{"compound": "calcium digermanide (CaGe2)", "space_group": "P-3m1", "method": "GGA-PBEsol", "shear modulus (Hill average) [GPa]": 28.46, "Young's modulus (Hill average) [GPa]": 72.55, "elastic constant C11 [GPa]": 107.3, "elastic constant C12 [GPa]": 43.68, "elastic constant C13 [GPa]": 32.76, "elastic constant C33 [GPa]": 66.80}
{"compound": "zinc-blende aluminum phosphide", "method": "PET-MAD-S 1.6+D3(BJ) (machine-learned potential)", "volume [Å³ per atom]": 20.2}
{"compound": "C15 HfW2", "space_group": "Fd-3m", "method": "PET-OMAD-S (machine-learned potential)", "bulk modulus [GPa]": 215}
{"compound": "NiCoSi2", "space_group": "P4/mmm", "method": "GGA-PBEsol", "volume [Å³ per atom]": 10.7}
{"compound": "w-boron nitride", "method": "GGA-PBEsol", "lattice constant a [Å]": 2.542, "lattice constant c [Å]": 4.205, "density [g/cm³]": 3.501, "mean distance to the nearest neighbour [Å]": 1.560, "mean distance from B to its 4 nearest neighbours [Å]": 1.564, "experiment": "a = 2.553, c = 4.228 Å (wurtzite, XRD), density = 3.48 g/cm³ (wurtzite, 300 K)"}
{"compound": "AuCu3-type YIn3", "space_group": "Pm-3m", "method": "GGA-PBEsol", "lattice constant a [Å]": 4.565, "density [g/cm³]": 7.562, "mean distance to the nearest neighbour [Å]": 3.228, "shortest distance from In to its first shell of neighbours [Å]": 3.228, "longest distance from In to its first shell of neighbours [Å]": 3.228, "experiment": "a = 4.592 Å (experimental value quoted from Havinga et al. 1970)"}
{"compound": "molybdenum phosphide (MoP)", "space_group": "P-6m2", "method": "GGA-PBE", "resistivity times mean free path, ρλ (in the basal plane) [10⁻¹⁶ Ω m²]": 12.74, "resistivity times mean free path, ρλ (along c) [10⁻¹⁶ Ω m²]": 9.040}
{"compound": "Sc2AlN3", "space_group": "P-3m1", "system": "+1% isotropic strain within the (10-10) plane", "method": "PET-OMat-S (machine-learned potential)", "mean lattice thermal conductivity at 300 K [W/(m K)]": 14.37, "lattice thermal conductivity across the c axis at 300 K [W/(m K)]": 14.32, "lattice thermal conductivity along the c axis at 300 K [W/(m K)]": 14.48, "mean lattice thermal conductivity at 300 K with a single isotope of each element [W/(m K)]": 14.38}
{"compound": "Hf3ZrN4", "space_group": "P4/mmm", "method": "DFT-LDA", "density of states within about 0.2 eV of the Fermi level [states/eV per atom]": 0.289}
{"compound": "barium aluminum tantalate (Ba2AlTaO6)", "space_group": "Fm-3m", "method": "GGA-PBEsol", "mean electron mass [electron masses]": 0.84}
{"compound": "magnesium aluminate spinel", "space_group": "Fd-3m", "method": "GGA-PBEsol", "bulk modulus [GPa]": 190, "experiment": "bulk modulus = 190.8 GPa (cubic spinel, 300 K, high-pressure synchrotron powder XRD)"}
{"compound": "D022 titanium trialuminide", "system": "-0.75% isotropic strain within the (001) plane", "method": "SevenNet-l3i5 (machine-learned potential)", "remark": "without LO-TO splitting", "top optical phonon [cm⁻¹]": 334}
{"compound": "face-centered cubic palladium", "system": "-3% isotropic strain within the (001) plane", "method": "GFN1-xTB (tight binding)", "energy relative to the unstrained cell [meV/atom]": 0.694, "mean in-plane stress, positive in tension [GPa]": -1.565}
{"compound": "Mo3TiN4", "space_group": "Pm-3m", "method": "r²SCAN", "remark": "doubtful", "density of states within about 0.2 eV of the Fermi level [states/eV per atom]": 0.728}
{"compound": "VRuSi", "space_group": "F-43m", "method": "GGA-PBEsol", "density of states within about 0.2 eV of the Fermi level [states/eV per atom]": 1.574, "mean Fermi velocity [10⁵ m/s]": 2.286, "shear modulus (Hill average) [GPa]": 38.61, "Young's modulus (Hill average) [GPa]": 108.8, "elastic constant C11 [GPa]": 237.7, "elastic constant C12 [GPa]": 179.8}
{"compound": "CdAu5", "space_group": "F-43m", "method": "GGA-PBE", "density of states within about 0.2 eV of the Fermi level [states/eV per atom]": 0.252}